1. ZrTeSe4 (C2/m), +3% biaxial strain in the (100) plane, other dimensions held: evGW0@r²SCAN calculated smallest direct gap 1.038 eV
2. Hg3Zn3Se4Te2 (P3m1), -4.5% uniaxial strain along [0001], other dimensions held: MACE-MPA-0+D3(BJ) (machine-learned potential) energy relative to the unstrained cell 15.27 meV/atom, uniaxial stress, positive in tension -3.940 GPa
3. hexagonal Al4SiC4, at 4.5 GPa: GLLB-SC electron effective mass 0.35 electron masses
4. Ti5Pt (C2/m): PBEsol density of states within about 0.2 eV of the Fermi level 1.455 states/eV per atom, shear modulus (Hill average) 55.40 GPa, Young's modulus (Hill average) 147.0 GPa, Poisson's ratio (Hill average) 0.327, longitudinal speed of sound in a polycrystal 5.337 km/s, transverse speed of sound in a polycrystal 2.706 km/s
5. Hf2TaB6 (P6/mmm): PBEsol density of states within about 0.2 eV of the Fermi level 0.188 states/eV per atom, shear modulus (Hill average) 236.2 GPa, Young's modulus (Hill average) 554.2 GPa, elastic constant C11 615.7 GPa, elastic constant C12 93.12 GPa, elastic constant C13 170.3 GPa
6. C5H8N4O4 (Cc), at 2 GPa: r²SCAN+D3(BJ) lattice constant b 4.779 Å, lattice constant c 9.793 Å, density 1.787 g/cm³, mean distance to the nearest neighbour 1.115 Å, shortest distance from N to its first shell of neighbours 1.009 Å, longest distance from N to its first shell of neighbours 1.050 Å; vs measured: C5H8N4O4 (Cc): a = 16.047, b = 5.028, c = 10.388 Å (single crystal, 100 K, single-crystal X-ray diffraction, on the paper's own axes)
7. MnCo4Ga5 (P4/mmm): PET-OMat-S (machine-learned potential) formation energy -0.24 eV per atom
8. TaPCl (Cm): rev-vdW-DF2 formation energy -0.68 eV per atom
9. NaCaHfNbO6 (F-43m): PBEsol formation energy -2.92 eV per atom
10. CoNiAl4O8 (F-43m): r2SCAN (remark: not the ground state) density of states within about 0.4 eV of the Fermi level 0.267 states/eV per atom, spin polarisation near the Fermi level -100 %, largest spin moment on one atom 2.529 μB
11. lead hafnate (I4/m), at 5 GPa: PBEsol volume 15.0 Å³ per atom; vs measured: PbHfO3 (Pbam) at ambient pressure: volume 14.10 Å³/atom (100 K, diffraction)
12. KBi2NbO6 (R3): r2SCAN (remark: doubtful) hole mass (harmonic mean over directions) 2.327 m_e